Calculated properties

PBE+D3 predicts that SnSi5C6 [P3m1] ((0001) plane strained biaxially by +1.2%) has a hole mass (harmonic mean over directions) of 0.624 m_e. WC gives BaNaF3 [Pm-3m] a hole mass (harmonic mean over directions) of 2.019 m_e. DFT-PBE gives cubic BaTiO3 [Pm-3m] a lattice constant a of 4.027 Å, a density of 5.930 g/cm³ and a mean distance to the nearest neighbour of 2.180 Å. Measurements on it find a = 3.996 Å (cubic perovskite) and a density of 6.017 g/cm³ (cubic, above 393 K). GFN1-xTB (tight binding) predicts that 8H-SiC ((10-10) plane strained biaxially by -0.8%) has a hole mass (harmonic mean over directions) of 0.940 m_e. Experimentally, SiC (6H, P63mc) has a hole mass of 1 m_e (p-type, Hall measurements). DFT-PBEsol predicts that ordered ZnS0.5Se0.5 [P3m1] (P3m1 ordered phase, 25% dissimilar pairs) has a volume of 21 Å³ per atom. B3PW91 predicts that ordered W0.5Mo0.5S2 [P-6m2] ((0001) plane strained biaxially by -1.5%) has a calculated band gap of 1.8 eV. Measurements on unstrained W0.5Mo0.5S2 (alloy, P63/mmc) find a band gap of 1.4 eV (photoluminescence at ambient conditions). DFT (r2SCAN) predicts that Ge2InSbTe5 [P-3m1] has a density of states within about 0.4 eV of the Fermi level of 0.197 states/eV per atom. DFT-PBEsol gives a sheet of VTe2 a net magnetic moment of 0.3 μB per atom. HSE06@PBE predicts that chalcopyrite MgSiN2 has a calculated band gap of 4.8 eV. In experiments on MgSiN2 (wurtzite-type superstructure, orthorhombic, Pna21), the band gap is 5.6 eV (powder, X-ray absorption and emission spectroscopy). hybrid DFT (HSE06) predicts that SnZnAu2S4 [I-42m] has a calculated smallest direct gap of 0.275 eV. PET-OMat-S (machine-learned potential) gives Ni4GeSi3 [R3] a lowest optical phonon at the zone centre (negative if imaginary) of 105.5 cm⁻¹. revPBE gives MnAuSb [F-43m] (on the lattice of MnPtSb) a net magnetic moment of 1.5 μB per atom.